Computed values

Within vdW-DF3-opt2, ferroelectric NbLiO3 is found to have an elastic constant C33 of 234 GPa, an elastic constant C44 of 62.1 GPa and an elastic constant C66 of 70.7 GPa. Measurements on it find a C33 of 242 GPa (single crystal, 298 K), a C44 of 60 GPa (single crystal, constant field) and a C66 of 72.8 GPa (single crystal).
B1 TaC was studied in r²SCANh, where its isotropic shear modulus equals 242 GPa, its isotropic Young's modulus equals 590 GPa, its isotropic Poisson's ratio equals 0.219, its elastic constant C11 equals 786 GPa, its elastic constant C12 equals 132 GPa and its elastic constant C13 equals 132 GPa. In experiments on TaC (Fm-3m), the shear modulus is 216 GPa (room-temperature experiment of Brown et al. 1966), the Young's modulus is 560 GPa, the Poisson's ratio is 0.24 (face centered cubic), the C11 is 550 GPa (B1, single crystal, neutron data) and the C12 is 150 GPa (B1, single crystal, neutron data).
Within LDA, clathrate-I Au3Ba4Ge20 is found to have a volume of 22.5 Å³/atom. As measured, it has a volume of 23.32 Å³/atom (diffraction).
Within LDA, K2CuIn3Se6 [C2/c] is found to have a volume of 27.4 Å³/atom. Experiment gives K2CuIn3Se6 (C2/c) a volume of 28.88 Å³/atom (293 K, diffraction).
La4FeSb2S10 [Pbcm] was studied in r²SCANh, where its calculated band gap equals 1.61 eV. When La4FeSb2S10 (phase not stated) is measured, the optical gap is 1.0 eV.
chalcopyrite InCuSe2 was studied in PBE, where its volume equals 25.4 Å³/atom. When it is measured, the volume is 24.29 Å³/atom (diffraction).
Within HSE06, tetragonal TlInSe2 [I4/mcm] is found to have an isotropic shear modulus of 12.4 GPa, an isotropic Young's modulus of 31.8 GPa, an isotropic Poisson's ratio of 0.285, an elastic constant C11 of 38.1 GPa, an elastic constant C12 of 14.6 GPa and an elastic constant C13 of 11.9 GPa. As measured, it has a C11 of 42.11 GPa (single crystal, ultrasonic pulse-echo overlap), a C12 of 12.59 GPa (single crystal, ultrasonic pulse-echo overlap) and a C13 of 8.93 GPa (single crystal, ultrasonic pulse-echo overlap).
the cesium yttrium mercury selenide CsYHgSe3 [Cmcm, No. 63] was studied in r2SCAN, where its lattice constant a equals 4.272 Å, its lattice constant b equals 16.135 Å and its lattice constant c equals 11.122 Å. Experimentally, it has a = 4.223, b = 15.839, c = 10.997 Å (153 K, diffraction, on the paper's own axes).
Within r2SCAN, alpha-W2LuKO8 (remark: the highest of several in any direction) is found to have a LO phonon at Γ of 944 cm⁻¹.
perovskite BaZrS3 [Pnma] was studied in revTPSS, where its formation energy equals -1.94 eV/atom.
hcp Er was studied in LDA, where its elastic constant C33 equals 99.8 GPa, its elastic constant C44 equals 28.7 GPa and its elastic constant C66 equals 29.7 GPa. As measured, it has a C33 of 84.7 GPa (hexagonal, single crystal, 298 K) and a C44 of 28.1 GPa (hcp, single crystal, 298 K, adiabatic).
Within r²SCANh, Laves phase Bi2Cs is found to have a volume of 38.9 Å³/atom.